Computed values

Crystal & Symmetry & System & lab value & Theory & Remark & Calculated band gap [eV] \\
\hline
Ge1 K2 Mg1 Te4 & I$\bar{4}$2m, #121 & - & - & DD-r2SCANH with spin-orbit coupling & - & 1.56 \\
beta-GaO(OH) & - & - & GaO(OH) (Pnma): band gap = 4.9 eV (nanostructure, UV-vis absorption) & HSE06 & - & 5.30 \\
Ca1 Li1 N1 & Pnma, #62 & - & - & HSE06 & - & 2.43 \\
LaScCu2Si2 & P-3m1 & - & - & r²SCAN & - & 0.00 \\
Sr3Al2O6 & R-3m & - & Sr3Al2O6 (Pa-3): band gap = 6.3 eV & TASK & - & 5.78 \\
rock salt MgS & - & start: r²SCAN & - & GW (G0W0 from r2SCAN) & - & 4.76 \\
LN-type ZnTiO$_3$ & - & - & ZnTiO3 (R-3): band gap = 3.06 eV & DD-r2SCANH with spin-orbit coupling & - & 4.96 \\
chalcopyrite MgGeP$_2$ & - & - & MgGeP2 (sphalerite, F-43m): band gap = 2.0 eV & HSE06 & - & 2.11 \\
La7Ni3 & P63mc & - & band gap = 0 eV (hexagonal, a metal, no gap) & r²SCAN & - & 0.00 \\
Fe1 Mg1 O4 & P2/c, #13 & - & - & HSE06 & - & 1.60 \\
scheelite-type LiSmMo$_2$O$_8$ & I$\bar{4}$, #82 & - & - & HSE06 & 4f levels left out & 4.91 \\
Ce2PSe & I41/amd & - & - & r²SCAN & - & 0.00 \\
BiInS4 & P2/m & - & - & HSE06 & - & 0.08 \\
Hg1 Mg2 Se3 & Cc, #9 & - & - & G0W0 with spin-orbit coupling & - & 2.60 \\
Ca5(PO4)3 & P63/m & - & - & r²SCAN & - & 0.00 \\
Mg3HgTe4 & I-42m & - & - & HSE06 & - & 2.28 \\
Bi1 Lu1 Te3 & R3m, #160 & - & - & HSE06 & - & 1.42 \\
Cs2 O8 W1 & P2$_1$/c, #14 & - & - & r2SCANh & - & 3.84 \\
Ba1 Cu1 Si1 Te3 & Pc, #7 & - & Ba1 Cu1 Si1 Te3 (monoclinic): band gap = 1.65 eV & an optimally tuned hybrid with spin-orbit coupling & - & 2.45 \\
Mo1 Se16 W7 & P$\bar{6}$m2, #187 & - & - & HSE06 & - & 1.48 \\
Ag1 Cd1 Cu1 Ge1 Se4 & I$\bar{4}$, #82 & - & - & HSE06+D3 & - & 0.95 \\
Ba2 Ir1 Sr1 & Cmcm, #63 & - & - & r2SCAN+rVV10 & - & 0.00 \\
B1 Er4 Se3 & Cmmm, #65 & - & - & r²SCAN & 4f levels left out & 0.00 \\
Cu2 S1 Se2 Zr1 & C2/m, #12 & - & - & an optimally tuned hybrid with spin-orbit coupling & - & 1.35 \\